When SnTe$_{3}$ (tin telluride) (P4/mmm, #123) is calculated with r²SCAN, the unit-cell parameter a is 4.465 angstrom, the c-axis lattice parameter is 6.498 angstrom, the calculated density is 6.430 g/cc and the average nearest-neighbor distance is 3.157 angstrom.
When CsSbTe$_{2}$ (R3m, #160) is calculated with OFR2, the electron band mass is 0.16 m₀.
When zinc-blende ScN (F-43m) is calculated with GGA-PBEsol, the cell volume per atom is 14.2 Å³ per atom. In the lab, ScN (Fm-3m) shows a volume of 10.94 Å³/atom (diffraction).
When MgCdSi$_{2}$P$_{4}$ (I-4, #82) ((001)-plane biaxial strain: +2.4%, cell clamped out of plane) is calculated with HSE06 (remark: without LO-TO splitting), the ω$_{max}$(Γ) is 465 cm-1.
When Cu2NiSiS4 (I-42m) is calculated with PBEsol+DMFT (remark: not the ground state), the maximum long-time d-shell magnetic moment in the paramagnetic phase is 0.648 μ_B, the largest instantaneous d-shell magnetic moment is 1.047 μ_B and the quasiparticle mass enhancement factor m*/m$_{b}$ is 1.627.
We ran r²SCAN on InGaP2 (Cm) and found that its lowest zone-centre optic mode frequency (negative when imaginary) is 56.51 cm-1.
When the Ti-W-Ni compound Ti$_{2}$WNi (P4/mmm, #123) is calculated with SevenNet-l3i5 (machine-learned potential), the cell volume per atom is 14.8 Å³ per atom.
We ran r²SCAN on the Sr-Ca-Cu-Ga compound SrCaCuGa (Amm2, #38) (same cell size and shape as SrCaPdGa) and found that its intrinsic resistivity at 300 K is 33.3 μΩ-cm.
We ran TASK on Cd$_{3}$Zn$_{2}$Te$_{5}$ (cadmium zinc telluride) (I-4m2, #119) and found that its harmonic average of the effective mass of holes over crystal directions is 0.281 m₀.
When CsZnInF$_{6}$ (cesium zinc indium fluoride) (P312, #149) is calculated with GGA-PBEsol, the shear modulus (VRH average) is 11.77 GPa, the Young's modulus (Voigt–Reuss–Hill average) is 31.41 GPa, the second-order elastic constant C$_{11}$ is 62.97 GPa, the second-order elastic constant C$_{12}$ is 36.07 GPa and the second-order elastic constant C$_{13}$ is 18.74 GPa.
When MgScAu2 (P63/mmc) is calculated with GGA-PBEsol, the ΔE$_{f}$ is -0.71 eV atom⁻¹.
When Ru3CuAl2 (P3m1) is calculated with PET-OMAD-S (machine-learned potential), the cell volume per atom is 13.6 Å³ per atom.
We ran TPSS on FrAgHgS$_{2}$ (francium silver mercury sulfide) (I-4m2, #119) and found that its ΔE$_{f}$ is -0.43 eV atom⁻¹.
When ScHfB$_{4}$ (scandium hafnium boride) (Immm, #71) is calculated with GGA-PBEsol, the ΔE$_{f}$ is -1.01 eV atom⁻¹.
We ran LDA+SOC on CuPtF$_{6}$ (copper platinum fluoride) (R-3, #148) (+2% uniaxial deformation along [0001]) and found that its net magnetic moment μ is 0.12 μ_B/atom.
We ran LDA on Rb3K2AgBiSb (R3m) and found that its calculated band gap is 0.67 eV.
We ran GGA-PBEsol on MgCd$_{3}$S$_{3}$Se (P3m1, #156) (biaxial ε$_{∥}$ = -2.4%, (0001) plane) and found that its cell volume per atom is 24.4 Å³ per atom.
We ran r²SCAN on CdZr$_{2}$N (cadmium zirconium nitride) (R-3m, #166) (same cell size and shape as MgZr$_{2}$N) and found that its density of electronic states g(E) within roughly 0.2 eV on either side of the Fermi level is 0.554 states/eV per atom, its average Fermi velocity is 4.017 10⁵ m/s, its direction-averaged Drude plasma frequency is 4.034 eV, its ħω_p,ab is 4.253 eV, its Drude plasma frequency for light polarized along c is 3.553 eV and its direction-averaged ρλ is 14.30 10⁻¹⁶ Ω m².
When Pb$_{3}$Sn$_{2}$S$_{3}$Se$_{2}$ (R3m, #160) is calculated with HSE06 (remark: doubtful), the electron band mass is 0.12 m₀.
When CaFePtSi2 (I-4m2) is calculated with MACE-MPA-0 (machine-learned potential), the second-order elastic constant C$_{44}$ is 67.71 GPa, the Poisson's ratio (Hill) is 0.257, the isotropic aggregate V$_{P}$ is 5.441 km/s, the transverse sound velocity v$_{t}$ of the polycrystalline aggregate is 3.111 km/s and the elastic Debye temperature θ$_{D}$ is 404.4 K.
We ran LDA on body-centered cubic Mo (-1.5% uniaxial deformation along [001]) and found that its calculated band gap is 0.00 eV. Experimentally, unstrained Mo (Im-3m) has a band gap of 0 eV (a metal, no gap).
When BaSr$_{2}$SnN (barium strontium tin nitride) (P4/mmm, #123) is calculated with MACE-MPA-0 (machine-learned potential), the ΔE$_{f}$ is -0.58 eV atom⁻¹.
When Si (Ia-3, #206) (biaxial ε$_{∥}$ = +1%, (110) plane) is calculated with SCC-DFTB (tight binding), the E$_{strain}$ is 2.154 meV per atom and the mean in-plane stress (negative in compression) is 1.873 GPa.
When MgCd$_{3}$S$_{2}$Te$_{2}$ (P3m1, #156) is calculated with GGA-PBEsol, the ΔE$_{f}$ is -0.60 eV atom⁻¹.